dimorphite (As4S3) (Pnma) by PBE+D3 → average volume per atom 24.7 Å3/atom [experimental value: volume 26.28 Å³/atom (diffraction)]
Ba₂ZnSi₂O₇ (C2/c, No. 15) by DFT-HSE06 (remark: of the electrons alone, at long wavelengths) → refr. index 1.69, optical birefringence 0.0231
α-CsCl by vdW-DF-cx → zone-center TO phonon frequency 100 1/cm [experimental value: zone-centre TO phonon 99.01 cm⁻¹ (CsCl type)]
EuCdGeS₄ (Ama2, No. 40) by optB86b-vdW → spin moment per Eu atom 6.74 μB
MnB₄ (P2₁/c, No. 14) by DFT-PBEsol → net magnetization 0.00 μB per atom
olivine-type Cd₂GeO₄ (Pnma, No. 62) by vdW-DF3-opt2 → unit-cell parameter a 11.208 Å, b 6.609 Å, lattice constant c 5.243 Å [experimental value: a = 11.12, b = 6.57, c = 5.19 Å (diffraction, on the paper's own axes)]
AuTeI (P2₁/c, No. 14) by r2SCAN+rVV10 → cohesive energy per atom 2.72 eV/atom
InSb₂Se₄Br (C2/m, No. 12) by r2SCAN+rVV10 → heat of formation -0.51 eV/atom